Computed values

1. tetragonal Hf1 Nb1 O6 Pb2 (space group #123), -3% uniaxial strain along [100]: GGA-PBE D(E) averaged from about 0.2 eV below to about 0.2 eV above EF 0.370 states/eV per atom, E(ε) − E(0) 11.87 meV/atom, σ_uniaxial (tensile > 0) -9.465 GPa
2. rhombohedral C1 Cr1 N4 Nb4 (space group #160): optB86b-vdW D(E) averaged from about 0.2 eV below to about 0.2 eV above EF 0.435 states/eV per atom, spin polarisation near the Fermi level -11.36 %, largest single-site spin moment (m_max) 2.336 μ_B
3. rhombohedral Ge1 Sn1 (space group #166), -4.5% biaxial strain in the (11-20) plane: GGA-PBEsol D(E) averaged from about 0.2 eV below to about 0.2 eV above EF 0.207 states/eV per atom, Fermi velocity averaged over the Fermi surface 5.028 10⁵ m/s, E(ε) − E(0) 32.62 meV/atom, average in-plane stress (σxx + σyy)/2 (tensile > 0) -3.868 GPa
4. InAlO3 (space group Pm-3m), on the lattice of YAlO3: GGA-PBE D(E) averaged from about 0.2 eV below to about 0.2 eV above EF 0.266 states/eV per atom, Hill shear modulus 81.67 GPa, E_VRH 212.8 GPa, stiffness matrix element C11 265.8 GPa, stiffness matrix element C12 136.4 GPa, stiffness matrix element C44 95.42 GPa
5. D022 MoAl3, +1.6% uniaxial strain along [110]: GGA-PBE D(E) averaged from about 0.2 eV below to about 0.2 eV above EF 0.817 states/eV per atom, Fermi velocity averaged over the Fermi surface 2.813 10⁵ m/s, E(ε) − E(0) 3.239 meV/atom, σ_uniaxial (tensile > 0) 4.050 GPa
6. beta1-NiZn, -1% uniaxial strain along [110]: GGA-PBEsol D(E) averaged from about 0.2 eV below to about 0.2 eV above EF 0.322 states/eV per atom
7. TaWMoRu (space group F-43m), +2% biaxial strain in the (001) plane: GGA-PBEsol D(E) averaged from about 0.2 eV below to about 0.2 eV above EF 0.806 states/eV per atom, Fermi velocity averaged over the Fermi surface 3.701 10⁵ m/s, E(ε) − E(0) 18.23 meV/atom, average in-plane stress (σxx + σyy)/2 (tensile > 0) 9.297 GPa
8. cubic Zn2 Zr1 (space group #227), on the lattice of ZrFe2: GGA-PBEsol D(E) averaged from about 0.2 eV below to about 0.2 eV above EF 1.125 states/eV per atom
9. hexagonal Ga2 La1 (space group #191): PW91 D(E) averaged from about 0.2 eV below to about 0.2 eV above EF 0.544 states/eV per atom, Fermi velocity averaged over the Fermi surface 4.641 10⁵ m/s
10. L12 Fe3Ga: AM05 D(E) averaged from about 0.2 eV below to about 0.2 eV above EF 0.482 states/eV per atom, Fermi velocity averaged over the Fermi surface 2.810 10⁵ m/s, spin polarisation near the Fermi level -29.58 %, largest single-site spin moment (m_max) 2.335 μ_B; vs experiment: Fe3Ga (Fm-3m): ordered moment 1.7 μB (for Fe)
11. LiZnH2 (space group P4/mmm): r²SCAN D(E) averaged from about 0.2 eV below to about 0.2 eV above EF 0.148 states/eV per atom
12. monoclinic Ir1 Si2 Ti1 (space group #11), +2% biaxial strain in the (001) plane, other dimensions held: GGA-PBEsol D(E) averaged from about 0.2 eV below to about 0.2 eV above EF 0.546 states/eV per atom, E(ε) − E(0) 13.99 meV/atom, average in-plane stress (σxx + σyy)/2 (tensile > 0) 7.862 GPa
13. HfSnPtSe6 (space group P3m1), on the lattice of HfTiPtSe6: PBE+D3(BJ) D(E) averaged from about 0.2 eV below to about 0.2 eV above EF 0.139 states/eV per atom
14. TmCo2Si2 (space group I4/mmm): GGA-PBE D(E) averaged from about 0.2 eV below to about 0.2 eV above EF 1.690 states/eV per atom, spin polarisation near the Fermi level -70.97 %, largest single-site spin moment (m_max) 1.432 μ_B
15. orthorhombic Al2 Cu1 Ni1 (space group #44): GGA-PBEsol D(E) averaged from about 0.2 eV below to about 0.2 eV above EF 0.394 states/eV per atom, Fermi velocity averaged over the Fermi surface 6.528 10⁵ m/s, direction-averaged ωp 6.382 eV, orientation-averaged ρλ product 9.437 10⁻¹⁶ Ω m²
16. tetragonal Au1 In1 Mn1 Zr1 (space group #99): GGA-PBE D(E) averaged from about 0.2 eV below to about 0.2 eV above EF 0.772 states/eV per atom, Fermi velocity averaged over the Fermi surface 3.375 10⁵ m/s, spin polarisation near the Fermi level -46.13 %, largest single-site spin moment (m_max) 3.175 μ_B